Calculated properties

| formula | space group | case | measured | functional | remark | result |
|---|---|---|---|---|---|---|
| BiCoO(AsO4) | P-1 | at 600 K | - | r2SCAN+U | - | intragranular κ_lat along the a axis (grain size 100 nm) 1.5 W/(m K); κL along b in a single 100 nm grain 1.4 W/(m K); c-axis κph within one 100 nm crystallite 1.6 W/(m K) |
| marcasite-type RuAs2 | Pnnm | at 300 K | thermal conductivity = 16 W/(m K) (polycrystal, 295 K, laser flash) | r2SCAN | - | κ_lat 35 W/(m K); κ_lat without phonon-isotope scattering 38 W/(m K); lattice thermal conductivity of a polycrystal with 100 nm grains 20 W/(m K); phonon thermal diffusivity 15 mm²/s; isochoric heat capacity per unit volume 2.25 MJ/(m³ K); heat-capacity-weighted anharmonic linewidth (% of frequency) 0.26 |
| LaOSe | Cmce, no. 64 | - | - | r2SCAN | - | single-axis rms displacement u_rms (La, 0 K) 0.034 Å; single-axis rms displacement u_rms (O, 0 K) 0.059 Å; single-axis rms displacement u_rms (Se, 0 K) 0.046 Å |
| YLa2SbO7 | Imma, no. 74 | n-type carriers | - | HSE06 with spin–orbit coupling | - | 600 K Seebeck coefficient when doped to 1e+18 carriers per cubic centimeter -495 uV/K; 600 K Seebeck coefficient when doped to 1e+19 carriers per cubic centimeter -300 uV/K; 600 K Seebeck coefficient when doped to 1e+20 carriers per cubic centimeter -127 uV/K |
| ZnBa2Sb2 | Ibam, no. 72 | - | - | r2SCAN with spin–orbit coupling | The undoped crystal's own electrons and holes change the coefficient by 10 μV/K or more up to 10¹⁹ per cm³ at 600 K and up to 10¹⁹ at 900 K, and the second set's often at heavier doping and lower temperature too. Those values hang on the gap, and on giving electrons and holes the same relaxation time. r2SCAN usually makes a gap too narrow. HSE06 gives these bands a gap of 0.58 eV | intrinsic conductivity per unit relaxation time (σ/τ) at T = 300 K 0.00083 ×10¹⁸ per Ω m s; intrinsic conductivity per unit relaxation time (σ/τ) at T = 600 K 0.12 ×10¹⁸ per Ω m s; intrinsic conductivity per unit relaxation time (σ/τ) at T = 900 K 0.81 ×10¹⁸ per Ω m s |
| high-temperature monoclinic BiPO4 | - | - | volume = 13.44 Å³/atom (diffraction) | r2SCAN | - | volume per atom 13.6 A^3/atom |
| Cd2Ge2As3P | C2 | - | - | r2SCAN+rVV10 | - | frequency of the highest phonon mode 369 cm⁻¹; zone-center wavenumber νLO of the highest longitudinal mode 369 cm⁻¹; mean phonon frequency 175 cm⁻¹; Debye characteristic temperature from the first moment of the phonon spectrum 336 K; largest gap in the phonon spectrum 43 cm⁻¹; energy of zero-point lattice vibrations 32.5 meV/atom |
| InMgAgF6 | P42nm, no. 102 | - | - | r2SCAN | - | calculated bandgap 2.11 eV |
| MnCu4Si2S7 | C2, no. 5 | - | - | r2SCAN and PBEsol+U | - | maximum TSM electromechanical coupling k² 0.5 %; largest effective transverse piezoelectric coefficient of a clamped film 0.18 C m⁻²; maximum energy harvesting figure of merit 0.36 GPa |
| BaFe2P2O8 | P1, no. 1 | - | - | HSE06 | - | high-frequency dielectric constant ε∞ 3.12; n 1.77; linear birefringence 0.085; sub-gap reflectivity R 0.077; αe 16.0 Å³ per formula unit |
| InMnLa3S7 | P63, no. 173 | - | - | r2SCAN | without LO-TO splitting | highest Γ-point phonon frequency 358 cm⁻¹ |
| AgLaBaTeS2 | Cmcm, no. 63 | mobile holes (h⁺) | - | r2SCAN with spin–orbit coupling | - | max. power factor/τ (T = 300 K) 8.9 ×10¹⁰ W/(m K² s); max. power factor/τ (T = 600 K) 16 ×10¹⁰ W/(m K² s); max. power factor/τ (T = 900 K) 22 ×10¹⁰ W/(m K² s) |
| CuVO4 | Imma | - | - | r2SCAN+rVV10 | - | energy above the convex hull 83 meV/atom; atomisation energy per atom 5.09 eV/atom; crystal density 4.67 g/cm³ |
| MnZn2Te3 | Cc, no. 9 | - | - | r2SCAN+rVV10 and PBEsol+U | - | static dielectric constant 10.6 |
| Pt3PrB | P4mm, no. 99 | - | - | r2SCAN | - | root-mean-square displacement of praseodymium along the c axis at 298 K 0.090 Å; root mean square atomic displacement (Pr, ⊥ c, 298 K) 0.070 Å; root-mean-square displacement of platinum along the c axis at 298 K 0.073 Å; root mean square atomic displacement (Pt, ⊥ c, 298 K) 0.069 Å; root-mean-square displacement of boron along the c axis at 298 K 0.084 Å; root mean square atomic displacement (B, ⊥ c, 298 K) 0.086 Å |
| UCo2P2 | P4/nmm | - | - | r2SCAN | - | F_vib(50 K) 43 meV/atom; F_vib(100 K) 41 meV/atom; F_vib(200 K) 28 meV/atom; F_vib(298 K) 5 meV/atom; F_vib(600 K) -106 meV/atom; F_vib(1000 K) -311 meV/atom |